Computed values

| Formula | Space group | measured | Functional | Remark | Result |
|---|---|---|---|---|---|
| chekhovichite (Bi2Te2O5(TeO3)2) | - | - | HSE06 | - | calculated lowest direct bandgap 4.14 eV; calculated band gap with SOC 3.76 eV |
| CaSb2Te4 | R-3m | - | HSE06 | - | calculated lowest direct bandgap 1.05 eV; calculated band gap with SOC 0.73 eV |
| tetragonal spinel lithium zinc niobate | - | - | HSE06 | - | calculated lowest direct bandgap 4.77 eV; calculated band gap with SOC 4.64 eV; ρ_calc 4.92 g/cc; energy above the lowest-energy combination of other phases -7 meV atom⁻¹ |
| La2O2Te | I4/mmm | - | r2SCAN | - | calculated lowest direct bandgap 2.58 eV |
| Pb2Te5 | P1 | - | HSE06 | - | calculated lowest direct bandgap 0.45 eV |
| copper chromite (CuCr2O4) | I41/amd, No. 141 | - | HSE06 | - | calculated lowest direct bandgap 2.17 eV |
| Y3ZrO6 | R-3, No. 148 | - | HSE06 | - | calculated lowest direct bandgap 1.08 eV |
| LiHgAsO4 | I-4, No. 82 | - | HSE06 | - | calculated lowest direct bandgap 3.69 eV |
| Cu2ScO4 | C2/c, No. 15 | - | r2SCAN | - | calculated lowest direct bandgap 0.41 eV |
| InGaAsP | R3m | - | HSE06 | - | calculated lowest direct bandgap 0.66 eV; calculated band gap with SOC 0.54 eV |
| InGa3N4 | P-43m, No. 215 | InGa3N4 (alloy, P63mc): band gap 2.55 eV (film, 105 nm, 295 K, optical transmission) | r2SCAN | - | calculated lowest direct bandgap 1.37 eV |
| rhombohedral lead metaniobate | R3m, No. 160 | - | HSE06 | - | calculated lowest direct bandgap 4.04 eV |
| Mg8Cd3ZnS12 | P1, No. 1 | - | r2SCANh | - | calculated lowest direct bandgap 3.78 eV; calculated band gap with SOC 3.76 eV; ρ_calc 2.96 g/cc; energy above the lowest-energy combination of other phases 26 meV atom⁻¹ |
| indium nitride (InN) | - | band gap 0.7 eV (wurtzite, 298 K, approximate), band gap 0.69 eV (wurtzite, 298 K), density 6.88 g/cm³ (wurtzite, 300 K) | HSE06 | - | calculated lowest direct bandgap 0.71 eV; calculated band gap with SOC 0.71 eV; ρ_calc 6.92 g/cc; energy above the lowest-energy combination of other phases 74 meV atom⁻¹ |
| Cu2NiSnO4 | P2/m, No. 10 | - | r2SCAN | - | calculated lowest direct bandgap 1.00 eV |
| FeGaTeO6 | P-31c | - | r2SCANh | - | calculated lowest direct bandgap 3.08 eV; ρ_calc 6.17 g/cc; energy above the lowest-energy combination of other phases 76 meV atom⁻¹ |
| TmBiTe3 | R3m | - | HSE06 | 4f levels left out | calculated lowest direct bandgap 1.43 eV |
| Ho3ScO6 | R-3, No. 148 | - | r2SCAN | 4f levels left out | calculated lowest direct bandgap 5.07 eV |
| Bi3SeBr7 | P3m1, No. 156 | - | HSE06 | - | calculated lowest direct bandgap 3.08 eV |
| LaLuCu2W4O16 | P1 | - | HSE06 | - | calculated lowest direct bandgap 2.78 eV; calculated band gap with SOC 2.68 eV; ρ_calc 7.60 g/cc; energy above the lowest-energy combination of other phases 47 meV atom⁻¹ |
| ScSeI | Pmmn, No. 59 | - | HSE06 | - | calculated lowest direct bandgap 2.27 eV; calculated band gap with SOC 1.95 eV |
| 3R-silver indium oxide | - | smallest direct gap 3.0 eV (3-layer polytype, powder, diffuse reflectance), band gap 1.92 eV (α, delafossite) | HSE06 | - | calculated lowest direct bandgap 2.53 eV; calculated band gap with SOC 1.61 eV |
| AgAlSeS | Cc, No. 9 | - | HSE06 | - | calculated lowest direct bandgap 2.70 eV; calculated band gap with SOC 2.68 eV |
| LiNbN2 | Pnma | - | HSE06 | - | calculated lowest direct bandgap 2.22 eV; calculated band gap with SOC 2.01 eV |
| LiMgVO4 | Cmcm, No. 63 | band gap 3.43 eV (powder, UV-Vis diffuse reflectance) | HSE06 | - | calculated lowest direct bandgap 5.20 eV |
| Y3GaS6 | Cmc21, No. 36 | band gap 2.88 eV (powder, optical absorption edge) | HSE06 | - | calculated lowest direct bandgap 3.11 eV; calculated band gap with SOC 3.09 eV |
| BaSrPb2O6 | Pmc21, No. 26 | - | HSE06 | - | calculated lowest direct bandgap 1.14 eV |
| HgZn2Te3 | Cmc21, No. 36 | - | HSE06 | - | calculated lowest direct bandgap 1.47 eV; calculated band gap with SOC 1.16 eV |
| TiSnO4 | I41md | - | HSE06 | - | calculated lowest direct bandgap 3.44 eV; calculated band gap with SOC 3.44 eV |
| PtAsP | P213, No. 198 | - | HSE06 | - | calculated lowest direct bandgap 1.79 eV; calculated band gap with SOC 1.11 eV |
| CuCdGaSe3 | Cm, No. 8 | - | HSE06 | - | calculated lowest direct bandgap 0.83 eV; calculated band gap with SOC 0.80 eV; ρ_calc 5.49 g/cc; energy above the lowest-energy combination of other phases 24 meV atom⁻¹ |
| Mg3Se2S | Cc, No. 9 | - | HSE06 | - | calculated lowest direct bandgap 3.85 eV |